Simulation summary

Task: estimate the DFT (PBEsol) result for Hf2 Ni3 Pt3 Zn3 Zr1 (space group No. 44).
Answer: near-Fermi-level density of states (DOS, window half-width ≈ 0.4 eV) 0.611 states/eV per atom and largest normal-mode wavenumber at the simulation cell's Brillouin-zone center 213.4 1/cm

Task: estimate the N12 result for Mo2 Nb2 Rh1 Ta1 (space group No. 107) (at 4 GPa).
Answer: near-Fermi-level density of states (DOS, window half-width ≈ 0.4 eV) 0.707 states/eV per atom

Task: estimate the r2SCAN meta-GGA result for Cd5 Se5 Sn1 Te1 (space group No. 156).
Answer: near-Fermi-level density of states (DOS, window half-width ≈ 0.4 eV) 0.128 states/eV per atom

Task: estimate the DFT (PBEsol) result for hcp aluminum.
Answer: near-Fermi-level density of states (DOS, window half-width ≈ 0.4 eV) 0.415 states/eV per atom, isotropically averaged Drude plasma energy 12.79 eV, ab-plane unscreened plasma frequency 12.43 eV, bare c-axis plasma frequency ω<sub>p</sub>,c 13.50 eV, direction-averaged ρλ 4.738 10⁻¹⁶ Ω m² and resistivity–mean free path product in the basal plane 4.990 10⁻¹⁶ Ω m²
Experiment gives Al (Fm-3m) a plasma energy of 15.2 eV (from fit of measured dielectric function to free-electron model, optical), a plasma energy of 12.5 eV (Drude fit to optical data) and a product of resistivity and mean free path of 7.6 10⁻¹⁶ Ω m² (single crystal, by Fuchs' model, residual resistivity against thickness). Experiment gives Al (fcc, Fm-3m) a plasma energy of 14.75 eV (optical).

Q: What does r2SCAN+rVV10 give for Z-phase TaCrN (space group P4/nmm) (remark: doubtful)?
A: The near-Fermi-level density of states (DOS, window half-width ≈ 0.4 eV) is 0.306 states/eV per atom.

Task: estimate the DFT (PBEsol) result for SrZnHgAl2 (space group Cmcm).
Answer: near-Fermi-level density of states (DOS, window half-width ≈ 0.4 eV) 0.369 states/eV per atom, shear modulus (VRH average) 37.22 GPa, modulus of elasticity (Hill average) 93.23 GPa, largest normal-mode wavenumber at the simulation cell's Brillouin-zone center 264.0 1/cm, E<sub>mix</sub> (ref. SrZn<sub>2</sub>Al<sub>2</sub> and SrHg<sub>2</sub>Al<sub>2</sub>, both I4/mmm) -9.072 meV/atom and Poisson's ratio from the Hill-averaged bulk and shear moduli 0.253

Q: What does HSE06 hybrid DFT give for C1 Mo2 Si2 Sr1 (space group No. 123)?
A: The near-Fermi-level density of states (DOS, window half-width ≈ 0.4 eV) is 0.275 states/eV per atom.

Q: What does r2SCAN+D3(BJ) give for Mo3 S4 Te4 Ti1 (space group No. 156)?
A: The near-Fermi-level density of states (DOS, window half-width ≈ 0.4 eV) is 0.329 states/eV per atom.